Calculated properties

formula & symmetry & case & method & remark & result & measured \\
\hline
MoSnS4 & I-4 & - & GW (G₀W₀@HSE06) & doubtful & calculated Eg^dir 0.647 eV & - \\
monoclinic Ga2LuTe6Y & Cm, No. 8 & - & HSE06+D3(BJ) & - & hole effective mass (harmonic mean over directions) 0.299 mₑ; Voigt–Reuss–Hill shear modulus 16.07 GPa; Young's modulus E in the Hill approximation 41.30 GPa; max. Γ phonon freq. (computed cell) 234.9 1/cm; mixing enthalpy with respect to Cmc21 LuGaTe3 and Cmc21 YGaTe3 0.247 meV per atom; VRH Poisson's ratio 0.285 & - \\
tetragonal Mn3Ta2Ti & P4/mmm, No. 123 & - & DFT (r2SCAN) & - & volume 14 Å^3/atom & - \\
Y2CuIn & Fm-3m & - & DFT (r2SCAN) & - & volume 24 Å^3/atom & - \\
orthorhombic strontium peroxide (SrO2) & Immm, No. 71 & +1% uniaxial strain along [100] & DFT (PBEsol) & - & strain energy 0.354 meV per atom; tension-positive uniaxial stress 0.829 GPa & - \\
tetragonal Co2Yb & I4_1/amd, No. 141 & - & optB88-vdW & 4f moments left out & DOS within ~0.4 eV of EF 1.296 states/eV per atom; spin polarization around the Fermi energy -50.29 %; largest single-site spin moment (m_max) 1.086 μB & - \\
Ca3Al2O6 & I4/mmm & at 6 GPa & PET-OMAD-S (machine-learned potential) & - & volume 11 Å^3/atom & Ca3Al2O6 (Pm-3m) at ambient pressure: volume 13.43 Å³/atom (diffraction) \\
tetragonal LiNaO4SiSr & I-4, No. 82 & - & AM05 & - & calculated Eg^dir 5.050 eV & - \\